Q: What does PBEsol give for Cd$_{4}$MgSe$_{2}$Te$_{3}$ in R3m?
A: The incompressibility is 44 GPa.

When CuInW2O8 (C2/c) is measured, the volume is 11.68 Å³/atom (diffraction).
Task: estimate the r2SCAN result for CuInW$_{2}$O$_{8}$ in C2/c.
Answer: volume per atom 11.6 Å³ per atom

In the lab, BaTiO3 (R3m) shows a volume of 12.85 Å³/atom (diffraction).
Q: What does r2SCAN give for rhombohedral BaTiO$_{3}$?
A: The volume per atom is 13.0 Å³ per atom.

Task: estimate the PET-OMat-S (machine-learned potential) result for SrCa$_{2}$LaNi in P4/mmm.
Answer: shear modulus (VRH average) 13.90 GPa, modulus of elasticity (Hill average) 35.10 GPa, elastic stiffness constant C$_{11}$ 41.27 GPa, elastic stiffness constant C$_{12}$ 12.55 GPa, elastic stiffness constant C$_{13}$ 15.58 GPa and elastic stiffness constant C$_{33}$ 54.81 GPa

Task: estimate the r2SCAN result for Sc$_{2}$RuPt in P4/mmm (+1% biaxial strain parallel to (100)).
Answer: volume per atom 17.2 Å³ per atom

Task: estimate the optB88-vdW result for PbGe in Pmma (on the lattice of SnGe).
Answer: density of states within about 0.2 eV of the Fermi energy 0.250 states/eV per atom and mean carrier speed at the Fermi energy 5.314 10⁵ m/s

Task: estimate the PBEsol result for Al$_{2}$Se$_{5}$ in I4/m (-1% biaxial strain parallel to (001)).
Answer: elastic strain energy 0.912 meV/atom and average in-plane normal stress (+ tensile, − compressive) -0.557 GPa

Q: What does HSE06 give for Co$_{4}$Ni$_{5}$PtCu$_{2}$ in I4/mmm?
A: The density of states within about 0.4 eV of the Fermi energy is 0.330 states/eV per atom, the electron spin polarization in an energy window around E$_{F}$ is -38.29 %, the highest spin moment of any atom is 2.239 Bohr magnetons and the mixing energy relative to Co$_{2}$Pt$_{3}$Cu and Co$_{2}$Ni$_{3}$Cu in the P4/mmm structure is -28.39 meV/atom.

Q: What does optB88-vdW give for LaAgSi in I41md?
A: The density of states within about 0.2 eV of the Fermi energy is 0.795 states/eV per atom.

Task: estimate the r2SCAN result for LaReSi$_{2}$ in Cmcm.
Answer: ΔH$_{f}$ -0.58 eV per atom

Q: What does PBEsol give for CaPt$_{3}$B in P4mm (remark: without LO-TO splitting)?
A: The top zone-centre optical mode is 618 cm^-1.

Task: estimate the vdW-DF-cx result for SrCd2F6 in P-31m.
Answer: elastic stiffness constant C$_{13}$ 62.70 GPa, elastic stiffness constant C$_{33}$ 57.01 GPa, elastic stiffness constant C$_{44}$ 28.97 GPa, Hill-averaged Poisson ratio 0.379, v$_{L}$ (polycrystal) 4.265 km/s and polycrystalline shear wave velocity 1.881 km/s

Task: estimate the TM result for TaPt$_{2}$SSe$_{5}$ in P3m1 ((0001) biaxial strain, ε$_{∥}$ = +1.6%, ε$_{⊥}$ = 0).
Answer: calculated VBM–CBM gap 0.00 eV

Task: estimate the rev-vdW-DF2 result for CaSeS in Cmcm.
Answer: volume per atom 24.3 Å³ per atom

Q: What does HSE06+D3 give for SO$_{2}$ in Aea2 (at 1 GPa)?
A: The calculated VBM–CBM gap is 4.28 eV.

Task: estimate the r2SCAN result for NbTiGeSi3 in C2 (on the lattice of HfTiGeSi3).
Answer: calculated VBM–CBM gap 0.00 eV

Q: What does r2SCAN give for WTi$_{5}$C$_{4}$Si$_{2}$ in P3m1?
A: The density of states within about 0.4 eV of the Fermi energy is 0.294 states/eV per atom.

Task: estimate the HSE06+D3(BJ) result for Sn$_{3}$GeS$_{2}$Se$_{6}$ in P3m1 (ε_[1$\bar{1}$00] = +2.4%, uniaxial).
Answer: calculated E$_{g}$ (direct) 1.097 eV

Q: What does PET-OMat-S (machine-learned potential) give for MgBeHg$_{2}$Te$_{4}$ in I$\bar{4}$2m (remark: without LO-TO splitting)?
A: The top zone-centre optical mode is 402 cm^-1.

Task: estimate the HSE06 result for HgPbS2 in P-4m2.
Answer: calculated E$_{g}$ (direct) 1.646 eV

Q: What does HSE06 give for TiMo2TaSi4 in Pmm2 (+3% uniaxial strain along [010], other dimensions held)?
A: The density of states within about 0.2 eV of the Fermi energy is 0.317 states/eV per atom, the elastic strain energy is 14.81 meV/atom and the longitudinal stress in uniaxial tension (+) or compression (−) is 10.53 GPa.

Q: What does LDA give for MgZnS2 in P-4m2?
A: The ΔH$_{f}$ is -1.20 eV per atom.

Q: What does r2SCAN give for Cu$_{2}$As in Fm$\bar{3}$m (lattice fixed to that of Rh$_{2}$As)?
A: The average distance from each atom to its closest neighbor is 2.467 Å and the average Cu-site bond length (4 nearest neighbors) is 2.467 Å.

Task: estimate the PBEsol result for Zr$_{2}$ZnGa in P4/mmm.
Answer: elastic stiffness constant C$_{13}$ 96.41 GPa, elastic stiffness constant C$_{33}$ 156.5 GPa, elastic stiffness constant C$_{44}$ 88.52 GPa, Drude plasma energy ħω_p averaged over directions 4.375 eV, free-carrier plasma energy in the ab plane 4.966 eV and ω$_{p}$ ∥ c 2.843 eV